Calculated properties

Q: What does HSE06 give for a Mg dopant on an Ag site in silver dicyanamide (Pnma) (sublattice concentration 1/8) (remark: doubtful: a hybrid seldom loses a moment, so this one has probably kept a false state from its start)?
A: The calculated width of the largest electronic gap close to EF is 2.956 eV, the calculated electronic gap between occupied and empty levels is 0.000 eV, the net spin magnetic moment per cell is 0.000 μB and the maximum atom-resolved spin moment is 0.000 μB.

Task: estimate the HSE06 result for a neutral Mo vacancy (next to 4 S and 2 Te) in Mo2S3Te (C2/m) (24-atom cell).
Answer: calculated width of the largest electronic gap close to EF 0.401 eV and calculated electronic gap between occupied and empty levels 0.401 eV

Task: estimate the HISS result for a Fe dopant on a Sn site in stannite copper cadmium tin selenide (sublattice concentration 1/4).
Answer: calculated width of the largest electronic gap close to EF 1.035 eV, calculated electronic gap between occupied and empty levels 0.000 eV, net spin magnetic moment per cell 4 μB and maximum atom-resolved spin moment 3.913 μB
Experiment gives undoped Cu2CdSnSe4 (I-42m) a band gap of 0.9 eV.

Q: What does PBEsol give for a Cl dopant on a S site in CdCu2S2Se2Si (C2) (sublattice concentration 1/8)?
A: The calculated width of the largest electronic gap close to EF is 0.558 eV and the calculated electronic gap between occupied and empty levels is 0.000 eV.

Q: What does HSE06 give for an Y dopant on a Sc site in zircon scandium vanadate (sublattice concentration 1/6)?
A: The calculated width of the largest electronic gap close to EF is 4.207 eV and the calculated electronic gap between occupied and empty levels is 4.207 eV.
Experiment gives undoped ScVO4 (I41/amd) an optical gap of 3.49 eV (77 K, lowest band of the luminescence excitation spectrum).

Task: estimate the revPBE0 result for FeNi2O6Ta (R3).
Answer: calculated width of the largest electronic gap close to EF 4.286 eV, calculated electronic gap between occupied and empty levels 4.286 eV and maximum atom-resolved spin moment 4.120 μB

Q: What does DD-r2SCANH give for neutral Te on the Zn site in K2Te2Zn (C2/c) (30-atom host supercell)?
A: The calculated width of the largest electronic gap close to EF is 2.291 eV and the calculated electronic gap between occupied and empty levels is 2.291 eV.
In experiments on undoped K2Te2Zn (Ibam), the band gap is 3.0 eV (powder, optical).

Task: estimate the evGW0@PBEsol result for germanium diselenide (I-42d).
Answer: calculated width of the largest electronic gap close to EF 2.624 eV and calculated electronic gap between occupied and empty levels 2.624 eV
Measurements on GeSe2 (amorphous) find an optical gap of 2.2 eV (optical absorption).

Task: estimate the B3PW91 result for a Sb dopant on a S site (5-fold site) in AgBaLaS3 (Cmcm) (sublattice concentration 1/18) (remark: doubtful).
Answer: calculated width of the largest electronic gap close to EF 0.911 eV

Q: What does HSE06 give for a C dopant on an O site (next to 1 Sn) in Ruddlesden-Popper barium orthostannate (5% C substitution)?
A: The calculated width of the largest electronic gap close to EF is 2.540 eV, the calculated electronic gap between occupied and empty levels is 2.540 eV, the net spin magnetic moment per cell is 2 μB and the maximum atom-resolved spin moment is 1.194 μB.

Q: What does M05-2X give for Ag4Ge2HgS7 (Cc)?
A: The calculated width of the largest electronic gap close to EF is 4.045 eV and the calculated electronic gap between occupied and empty levels is 4.045 eV.

Task: estimate the HSE06 result for a neutral S vacancy (next to 1 Cd and 3 Zn) in Cd2Zn3S2Te3 (R3m) (30-atom cell).
Answer: calculated width of the largest electronic gap close to EF 1.824 eV and calculated electronic gap between occupied and empty levels 1.824 eV

Q: What does N12 give for Bi substituting for S (site 1 of 3) in BaCu3InS4 (Ama2) (1 in 16)?
A: The calculated width of the largest electronic gap close to EF is 0.859 eV and the calculated electronic gap between occupied and empty levels is 0.000 eV.
In experiments on undoped BaCu3InS4 (Ama2), the band gap is 2.02 eV (UV-vis diffuse reflectance).

Task: estimate the HSE06 result for Al substituting for Zn (site 2 of 3) in Zn3S2Se (P21) (1 in 12).
Answer: calculated width of the largest electronic gap close to EF 2.674 eV and calculated electronic gap between occupied and empty levels 0.000 eV

Task: estimate the HSE06 result for a Ti dopant on a Bi site in BiBr6CsLi2 (R-3) (sublattice concentration 1/4) (remark: doubtful).
Answer: calculated width of the largest electronic gap close to EF 2.791 eV

Q: What does PBEsol give for a two-dimensional structure of GaSe2?
A: The calculated width of the largest electronic gap close to EF is 0.873 eV and the calculated electronic gap between occupied and empty levels is 0.873 eV.

Q: What does DD-r2SCANH give for neutral O in an interstitial position in ordered In0.5Ga0.5F3 (P-31c) (48-atom host supercell)?
A: The calculated width of the largest electronic gap close to EF is 8.623 eV and the calculated electronic gap between occupied and empty levels is 8.623 eV.

Q: What does sX-LDA give for a Nb dopant on a Pt site in 1T-platinum(IV) sulfide (sublattice concentration 1/9)?
A: The calculated width of the largest electronic gap close to EF is 0.305 eV, the calculated electronic gap between occupied and empty levels is 0.286 eV, the net spin magnetic moment per cell is 0.998 μB and the maximum atom-resolved spin moment is 0.704 μB.
Experiment gives undoped PtS2 (P-3m1) a band gap of 0.95 eV.

Q: What does HSE06 give for a F dopant on a Cl site (3-fold site) in Cl8Mn3Na2 (R-3m) (sublattice concentration 1/16)?
A: The calculated width of the largest electronic gap close to EF is 4.726 eV, the calculated electronic gap between occupied and empty levels is 4.726 eV, the net spin magnetic moment per cell is 30 μB and the maximum atom-resolved spin moment is 4.586 μB.

Task: estimate the HSE06 result for N substituting for O (site 1 of 3) in ZnSiO3 (R3m) (8.33% N).
Answer: calculated width of the largest electronic gap close to EF 2.475 eV, calculated electronic gap between occupied and empty levels 2.475 eV, net spin magnetic moment per cell 1 μB and maximum atom-resolved spin moment 0.588 μB

Task: estimate the r2SCAN result for a neutral Ga vacancy (site 2 of 3) in As3Ga3InP (R3m) (32-atom host supercell).
Answer: calculated width of the largest electronic gap close to EF 0.655 eV and calculated electronic gap between occupied and empty levels 0.000 eV

Q: What does HSE06 give for a neutral F vacancy (site 1 of 2) in CrF6Li2 (P4_2/mnm) (36-atom host supercell) (remark: doubtful)?
A: The calculated width of the largest electronic gap close to EF is 2.064 eV.

Task: estimate the HSE06 result for a neutral Au interstitial in LaAuOS (Cmme) (32-atom cell).
Answer: calculated width of the largest electronic gap close to EF 1.122 eV and calculated electronic gap between occupied and empty levels 0.000 eV

Q: What does r2SCAN give for a C dopant on a N site (site 3 of 3) in ordered In0.4Al0.6N (I-4m2) (sublattice concentration 1/25)?
A: The calculated width of the largest electronic gap close to EF is 0.860 eV and the calculated electronic gap between occupied and empty levels is 0.860 eV.